When Cd2InBS4 in I-42m is calculated with the learned potential PET-MAD, at its own relaxed structure and not DFT's, the MLIP-relaxed volume is 21.33 Å³/atom, the formation energy from a machine learning potential at its own optimized geometries is -0.546 eV atom⁻¹ and the ΔE_MLIP vs. competing phases (all phases MLIP-relaxed) is 165 meV/atom. When strontium trisulfide in P-42_1m is calculated with DFT-r2SCAN, the r2SCAN product of volumetric thermal expansion coefficient and isothermal bulk modulus at 300 K is 2.87 MPa/K and the adiabatic temperature rise per unit pressure at 300 K from r2SCAN is 12.5 K/GPa. We ran r²SCAN+rVV10 on ordered SrBr0.5Cl1.5 in Pn-3m and found that its magnetic moment is 0.0 μB/atom. When ordered Mg0.2Zn0.8Ag in C222_1 is calculated with DFT-r2SCAN, the atomic volume is 16 Å³/atom. We ran G0W0 from r²SCAN (with r²SCAN's spin-orbit coupling added) on Bi2ScAlO6 in R3 and found that its theoretical direct bandgap E_g,dir (G0W0 with SOC) is 4.06 eV and its theoretical difference between the direct and fundamental band gaps (G0W0+SOC) is 0.05 eV. When Li2Ba2CeO5 in C2/m (temperature: 300) is calculated with Boltzmann equation in PET-OMat, on a structure that the potential relaxed and DFT didn't, the wave-like tunneling fraction of κ_L at 300 K from the Boltzmann transport equation with a machine learning potential is 10 %, the 4ph share of the total scattering rate of heat-carrying phonons at 300 K (phonon BTE with an ML potential) is 12 % and the κ-weighted median phonon MFP (MLIP, BTE, 300 K) is 12.4 nm. When KYGeS4 in P21 is calculated with r²SCAN+rVV10, the magnetic moment is 0.0 μB/atom. We ran r²SCAN, of the electrons alone, at long wavelengths on Te3SeO8 in P21 and found that its birefringence is 0.209 and its optical refractive index is 2.239. We ran rev-vdW-DF2 on SnICl in P21/m and found that its formation enthalpy is -0.8 eV atom⁻¹. When Sb3AsO2S4 in P-1 is calculated with r²SCAN+D4, the electron density-of-states effective mass is 1.06 m0, the minimum interband spacing to the next-higher band over near-edge electron states is 0.67 eV, the electron effective mass in the lightest direction is 0.21 m0, the m*_e along the heaviest axis is 6.86 m0, the energy of the next band above the CBM at the same k-point, relative to the CBM is 0.74 eV and the density of states effective mass of holes m_dh is 2.21 m0. When cobalt diphosphide in Pnnm is calculated with DFT-r2SCAN, the maximum phonon frequency ω_max at the Gamma point (no NAC) is 485 1/cm, the wavenumber of the softest optical phonon is 230 1/cm and the root-mean-square vibrational frequency is 315 1/cm. We ran optB86b-vdW on SrCaN in R-3m and found that its formation enthalpy is -0.8 eV atom⁻¹. We ran r²SCAN+rVV10 on BeP2O6 in C2 and found that its lowest zone-centre optical mode frequency is -66 1/cm and its top of the phonon spectrum at Γ with the LO–TO correction applied is 1359 1/cm. We ran r²SCAN+rVV10 on NbWO5(ClO2) in P-1 and found that its atomic volume is 14 Å³/atom. We ran DFT-r2SCAN on AuSb8Te in R-3m and found that its spectral bandwidth of optical hyperbolicity is 0.00 eV, its chroma C* is 0.00, its CIELAB lightness is 96, its CIE a* is 0.00, its b* color value (+ yellow, − blue) is 0.00 and its minimum plasma frequency over polarization directions is 7.31 eV. We ran DFT-r2SCAN on Re3BeAlSi4 in P4/nmm and found that its density ρ is 10.26 g/cc, its atomisation energy per atom is 5.86 eV atom⁻¹ and its electronic density of states at the Fermi level N(E_F) is 0.07 per eV per atom. We ran DFT-PBE on ThMoB2 in Pnma and found that its atomic volume is 14 Å³/atom. We ran DFT-r2SCAN on ZrMoP in P-62m (no spin) and found that its atomic volume is 16 Å³/atom. We ran a calculation of effective masses (r²SCAN on HSE06's structure, without spin-orbit coupling) on K2RhGaH6 in Fm-3m and found that its hole effective mass in the lightest direction is 0.15 m0, its maximum eigenvalue of the hole effective-mass tensor is 0.15 m0, its energy separation to the next band at the valence band maximum is 1.48 eV, its minimum interband spacing to the next-higher band over near-edge electron states is 0.00 eV, its minimum splitting between the top two valence bands near the VBM is 1.38 eV and its splitting between the spin-up and spin-down conduction band minima is 0.00 eV. When CuBr in Fm-3m is calculated with r²SCAN+rVV10, the density ρ is 6.34 g/cc, the energy relative to competing phases is 174 meV/atom and the atomisation energy per atom is 2.99 eV atom⁻¹. In experiments on CuBr (F-43m), the cohesive energy is 2.9 eV per atom. In experiments on CuBr (γ, F-43m), the density is 5.26 g/cm³ (X-ray density). We ran DFT-PBEsol on HgTlBi in P3m1 (wavelength: 800, thickness: 10) and found that its minimum plasma frequency over polarization directions is 6.92 eV, its optical reflectance for 800 nm light is 76 %, its −ε_1/ε_2 at 800 nm is 0.94, its CIELAB lightness is 86, its CIE a* is 2 and its b* color value (+ yellow, − blue) is -6. When α-platinum(IV) oxide in P-3m1 is calculated with r²SCAN, of the electrons alone, at long wavelengths, the birefringence is 1.227 and the optical refractive index is 2.821. When BaMg4B5 in P4/mmm is calculated with a learned potential, on a structure that the potential relaxed and DFT didn't, the V_MLIP (MLIP-relaxed geometry, not DFT-relaxed) is 16.09 Å³/atom, the formation energy from a machine-learning potential on its own relaxed structure without DFT relaxation is -0.254 eV atom⁻¹ and the ML-potential decomposition energy (negative if stable, structure relaxed by the potential and not by DFT) is 43 meV/atom. When NaLaTa2O7 in I-4m2 is calculated with DD-r²SCANH with spin-orbit coupling, the theoretical bandgap energy is 5.1 eV. We ran DFT-r2SCAN on zirconium monoarsenide in Fm-3m and found that its ρ(300 K) is 41 μΩ·cm. Experiment gives ZrAs (P63/mmc) a resistivity of 393 μΩ cm (powder, 300 K, four-lead). We ran DFT-r2SCAN on MgNiGa5 in P4/mmm and found that its B_0 is 80 GPa. When LiYCu2P2 in P-3m1 is calculated with DFT-r2SCAN, the magnetic moment is 0.0 μB/atom. When Cs3SbS3 in P2_13 is calculated with r²SCAN+rVV10, the atomic volume is 38 Å³/atom. When Sr2PdTiO6 in P63/mmc is calculated with DFT-r2SCAN, the atomic volume is 12 Å³/atom. We ran DFT-r2SCAN on Na2PdH2 in I4/mmm and found that its formation enthalpy is -0.3 eV atom⁻¹. We ran r²SCAN+rVV10 on Ta3SiC2S4 in P-3m1 and found that its density ρ is 7.69 g/cc, its energy relative to competing phases is 124 meV/atom, its atomisation energy per atom is 6.61 eV atom⁻¹ and its electronic density of states at the Fermi level N(E_F) is 0.26 per eV per atom. When scheelite-type bismuth(III) arsenate is calculated with r²SCAN+D4, the formation enthalpy is -1.5 eV atom⁻¹. When BiAsO4 (phase not stated) is measured, the formation enthalpy is -795.21 kJ/mol (298.15 K).